According to DFT (r2SCAN), cubic Lu$_4$IrAu$_3$ [No. 229] has a ΔE$_f$ of -0.9 eV/atom. At the hybrid DFT (HSE06) level, KCuSe [P63/mmc] shows a calculated smallest direct gap of 1.41 eV. According to DFT-PBE, rhombohedral RhRuS$_3$ [No. 155] has a theoretical density of 6.05 g/cm3, a decomposition energy ΔE$_d$ (compound minus competing phases) of 102 meV per atom and a cohesive energy E$_c$ of 4.75 eV/atom. At the HSE06+D3 level, NaBiS2 [C2] shows a magnetization M of 0.0 μB per atom. At the DFT (r2SCAN) level, monoclinic Pm$_2$Bi$_4$O$_9$ [No. 12] shows a ΔE$_f$ of -2.1 eV/atom. According to DFT (r2SCAN), ReTcO4 [P2/c] has a theoretical density of 9.33 g/cm3, a cohesive energy E$_c$ of 5.86 eV/atom and a DOS at the Fermi level of 0.086 per eV per atom. At the a learned potential, on a structure that the potential relaxed and DFT didn't level, tetragonal NaCaN [No. 129] shows a volume of the MLFF-optimized structure without DFT optimization of 19.17 Å³ per atom, a MLIP formation energy (MLIP-relaxed structure, no DFT relaxation) of -0.334 eV/atom and a MLIP energy above competing phases (MLIP-relaxed structure, no DFT relaxation) of 143 meV per atom. At the DFT (r2SCAN) level, monoclinic Sr$_2$RhNbO$_6$ [No. 11] shows a cell volume per atom of 13 Å³ per atom. According to DFT (r2SCAN), rhombohedral GeSi [No. 166] has a cell volume per atom of 21 Å³ per atom. According to DFT (r2SCAN), cubic Lu$_3$BBi [No. 221] has a cell volume per atom of 23 Å³ per atom. At the r2SCAN+rVV10 level, orthorhombic RbCuSe [No. 51] (remark: the crystal is unstable) shows an energy to release solid Se of 0.83 eV per Se atom. At the r2SCAN+rVV10 level, triclinic AlO(OH)·H$_2$O [No. 1] shows a cell volume per atom of 7 Å³ per atom. When AlH3O3 (P21/c) is measured, the volume is 7.39 Å³/atom (diffraction). According to hybrid DFT (HSE06), monoclinic KNaCoO$_3$ [No. 4] has a cell volume per atom of 16 Å³ per atom. At the r2SCAN+rVV10 level, cubic NaTl$_2$GaF$_6$ [No. 225] shows a ΔE$_f$ of -2.6 eV/atom. According to r2SCAN+rVV10, hexagonal TlAgSe [No. 194] has a cell volume per atom of 26 Å³ per atom. Measurements on TlAgSe (Pnma) find a volume of 25.11 Å³/atom (diffraction). According to DFT (r2SCAN), monoclinic Ba$_2$Pb$_2$BiO$_8$ [No. 12] has a net transport spin polarization along the majority-spin direction of 0.0 %. According to DFT (r2SCAN), orthorhombic V$_2$CrH$_6$ [No. 71] has a theoretical density of 4.46 g/cm3, a decomposition energy ΔE$_d$ (compound minus competing phases) of -17 meV per atom, a cohesive energy E$_c$ of 3.19 eV/atom and a DOS at the Fermi level of 0.23 per eV per atom. According to DFT-PBE, orthorhombic copper(II) tantalate [No. 71] has an elastic shear modulus of 102 GPa and a modulus of elasticity of 258 GPa. According to PBE0, cubic Rb$_2$KFeF$_6$ has a calculated band gap E$_g$ of 6.2 eV. According to DFT (r2SCAN), orthorhombic BaCaThO$_4$ [No. 36] has a ΔE$_f$ of -3.4 eV/atom. At the r2SCAN+U level, tetragonal K$_2$CuNiF$_6$ [No. 139] shows a magnetization M of 0.0 μB per atom. At the DFT-PBE level, cubic strontium iodide [No. 225] shows a cell volume per atom of 44 Å³ per atom. Experimentally, SrI2 (Pbca) has a volume of 41.18 Å³/atom (diffraction). At the DFT (r2SCAN) level, L12 MgPt$_3$ shows a theoretical density of 16.70 g/cm3, a decomposition energy ΔE$_d$ (compound minus competing phases) of -64 meV per atom, a cohesive energy E$_c$ of 5.31 eV/atom and a DOS at the Fermi level of 0.94 per eV per atom. At the DFT (r2SCAN) level, hexagonal YbAlSi [No. 187] shows a magnetization M of 0.0 μB per atom. According to DFT-PBE, L10 MnIr [P4/mmm] has a largest site-resolved magnetic moment of 2.79 μB, a magnetization of 0.00 T and an absolute spin polarisation at the Fermi level of 0.0 %. According to DFT-PBE, tetragonal KPb$_2$ [No. 140] has a ΔE$_f$ of 0.0 eV/atom. According to r2SCAN+rVV10, tetragonal Ag$_2$CdSnTe$_4$ [No. 121] has a magnetization M of 0.0 μB per atom. At the PBEsol+DMFT at 600 K, paramagnetic level, orthorhombic TiIBr$_2$ [No. 63] (double counting: following, kelvin: 600) shows an energy gap from paramagnetic DMFT of 0.3 eV, a largest PM-state long-lived site magnetic moment along one axis calculated with DMFT of 1.0 μB and a largest unscreened (instantaneous) local moment along one axis within DMFT of 1.47 μB. According to DFT (r2SCAN), orthorhombic Gd$_6$MgCoCu [No. 71] has a theoretical density of 7.38 g/cm3, a decomposition energy ΔE$_d$ (compound minus competing phases) of 24 meV per atom, a cohesive energy E$_c$ of 3.89 eV/atom and a DOS at the Fermi level of 0.79 per eV per atom. At the DFT (r2SCAN) level, monoclinic Ca$_2$WPN$_5$ [No. 9] shows a ΔE$_f$ of -1.0 eV/atom. According to hybrid DFT (HSE06), rhombohedral NaAl(CO$_3$)$_2$ [No. 155] has a calculated smallest direct gap of 6.22 eV, a theoretical density of 2.73 g/cm3 and a decomposition energy ΔE$_d$ (compound minus competing phases) of 70 meV per atom. According to r2SCAN+rVV10, Mo$_2$AlC MAX phase [No. 194] has a magnetization M of 0.0 μB per atom.